First-principles data

formula  symmetry  system  theory  remark  result  measured
Cs2KTlF4  Cm  -  PET-MAD-S 1.6 (machine-learned potential)  -  polycrystalline shear wave velocity 1.151 km s⁻¹; θD^el 132.4 K  -
HgPtCl6  C2/m  +3% uniaxial strain along [001], other dimensions held  HSE06+D3  -  average nearest-neighbor distance ⟨dNN⟩ 2.353 Å; shortest Hg–X distance (X in the first shell) 2.604 Å; maximum first-shell bond length around mercury 3.022 Å  -
GeSi3  P-6m2  -  HSE06 hybrid DFT  -  calculated E_gap 0.88 eV  -
Ag2CaSnCl6  R3  -  PBE0  -  lowest optical phonon frequency at Γ (imaginary shown as negative) 29.98 cm^-1  -
LaScCu2  P4/mmm, #123  -  HSE06 hybrid DFT  -  DOS within ~0.2 eV of EF 0.653 states/eV per atom; ⟨vF⟩ 5.382 10⁵ m/s  -
Rh6ZnGaSn4  P6/mmm  on the lattice of Co6ZnGaSn4  optB86b-vdW  -  calculated E_gap 0.00 eV  -
Cu2In  Cmcm, #63  P = 2 GPa  HSE06 hybrid DFT  -  calculated E_gap 0.00 eV  -
Sr2VWO6  Fm-3m, #225  -  DFT (PBEsol)  not the ground state  magnetic moment 0.08 μB/atom  -
Sn2Pb2S2TeSe  Pm, #6  -  rev-vdW-DF2  -  calculated E_gap 0.58 eV  -
Sr3Ga3Ge2SbO14  P321, #150  +1.5% biaxial strain parallel to (0001)  r2SCAN+D3(BJ)  -  average volume per atom 13.7 A^3/atom  -
WMoS4  P-6m2  -  HSE06+D3(BJ)  -  lowest optical phonon frequency at Γ (imaginary shown as negative) 38.48 cm^-1  -
RbCd2BO3Cl2  R32, #155  -  HISS  -  me* 0.54 m₀  -
Au2Al2SeS3  Cm, #8  -  r2SCAN meta-GGA  -  calculated direct gap Eg,dir 2.481 eV  -
ZnCd2Al3Bi3Se3  Cm  -  r2SCAN meta-GGA  without LO-TO splitting  highest optical phonon frequency at Γ 336 cm^-1  -
NaRbTe  F-43m, #216  -  DFT (PBEsol)  doubtful  lowest optical phonon frequency at Γ (imaginary shown as negative) 100.8 cm^-1  -
TcNiPdSe6  P312, #149  -  DFT-LDA  doubtful: a missing or small moment may come from starting with too little spin, or none  DOS within ~0.2 eV of EF 0.864 states/eV per atom; max. atomic spin moment ms 0.008 μB  -
BaAgGaSn2  I4mm  -  DFT (PBEsol)  -  lowest optical phonon frequency at Γ (imaginary shown as negative) 60.30 cm^-1; ρph(300 K) in the ab plane 15.33 μΩ cm; c-axis electron-phonon resistivity at 300 K 41.08 μΩ cm; dimensionless electron–phonon coupling λel-ph 0.427; mean free path of electrons at 300 K 8.890 nm  -
silver indium telluride (AgInTe2)  I-42d, #122  P = 1 GPa  HISS  without LO-TO splitting  highest optical phonon frequency at Γ 178 cm^-1  AgInTe2 (I-42d) at ambient pressure: highest zone-centre phonon = 168 cm⁻¹ (far-infrared reflectivity)
silver (Ag)  -  under uniaxial strain of +1.6% in the [111] direction, other dimensions fixed  DFT (PBEsol)  -  bulk resistivity at room temperature 1.7 μΩ cm  unstrained Ag (Fm-3m): resistivity = 1.587 μΩ cm (polycrystal, 293 K, handbook value)
KAsTe2  R3m, #160  -  HSE06 hybrid DFT  -  calculated direct gap Eg,dir 1.590 eV  -
NaAg2ScCl6  R3, #146  -  HSE06 hybrid DFT  -  heat of formation -1.57 eV/atom  -
titanium dioxide-II  Pbcn, #60  -  DFT (PBEsol)  -  calculated direct gap Eg,dir 2.677 eV  TiO2 (anatase, I41/amd): smallest direct gap = 3.5 eV
Ta3ZrW2C3  P3m1, #156  -  HSE06 hybrid DFT  -  heat of formation -0.49 eV/atom  -
silicon carbide (SiC)  Imm2, #44  P = 15 GPa  HSE06 hybrid DFT  -  calculated direct gap Eg,dir 2.470 eV  SiC (3C, F-43m) at ambient pressure: smallest direct gap = 6.0 eV (298 K)
Sc2InAlN4  P3m1, #156  -  LDA+SOC  -  harmonic average of the effective mass of holes over crystal directions 0.645 m₀; Voigt–Reuss–Hill shear modulus 53.29 GPa; isotropic Young's modulus in the Voigt–Reuss–Hill (VRH) scheme 144.0 GPa; C11 251.2 GPa; C12 131.9 GPa  -
In3NAs2  P3m1, #156  -  PET-OMat-S (machine-learned potential)  without LO-TO splitting  highest optical phonon frequency at Γ 459 cm^-1  -
AuSnSb2  Cmmm, #65  P = 2 GPa  HSE06 hybrid DFT  -  calculated E_gap 0.00 eV  -
GaAl3SbAs3  R3m, #160  -  DFT (PBEsol)  without LO-TO splitting  highest optical phonon frequency at Γ 361 cm^-1  -
ZnV2N4  Fd-3m  -  MACE-MPA-0 (machine-learned potential)  without LO-TO splitting  highest optical phonon frequency at Γ 555 cm^-1  -
Mo2RhAl  P4/mmm  -  SCAN  -  DOS within ~0.2 eV of EF 0.599 states/eV per atom; ⟨vF⟩ 3.731 10⁵ m/s  -
LaAg2Zn2  Fmmm, #69  -  GAM  doubtful: it relaxed to a cell whose proportions differ from the given one's by over 8%  DOS within ~0.4 eV of EF 0.890 states/eV per atom  -
Ta2MoSe4Te2  P3m1, #156  -  r2SCAN+rVV10  without LO-TO splitting  highest optical phonon frequency at Γ 294 cm^-1  -